Simulation summary

When Ti4Ta2NbMoC8 (space group Pm) is calculated with r2SCAN meta-GGA, the calculated band gap is 0.0 eV.
When MgZn2O3 (space group P3m1) is calculated with HSE06@PBE, the calculated band gap is 3.1 eV. Experiment gives MgZn2O3 (alloy, P63mc) a band gap of 3.99 eV (film, optical transmission).
We ran HSE06@PBE on PbSnSeTe (11-20) (space group R3m) (slab thickness = 6.7 Å) and found that its calculated band gap is 0.8 eV.
When the (11-20) surface of In2PSb (space group R3m) (6.6 Å film) is calculated with DFT (PBEsol), the calculated band gap is 0.3 eV.
When the (100) surface of PbSrNb2O6 (space group I-42m) (11.5 Å film) is calculated with r2SCAN meta-GGA, the calculated band gap is 0.0 eV.
We ran HSE06+D3(BJ) on a sheet of MgZnBr4 (space group P2/m) (1 layer) and found that its calculated band gap is 4.9 eV.
When rock-salt yttrium monosulfide (001) (slab thickness = 13.8 Å) is calculated with LDA (VWN), the calculated band gap is 0.0 eV. In experiments on bulk YS (Fm-3m), the band gap is 0 eV (a metal, no gap).
We ran DFT-LDA on zirconium(IV) sulfide (space group P-3m1) and found that its calculated band gap is 0.5 eV. Experimentally, it has a band gap of 1.7 eV.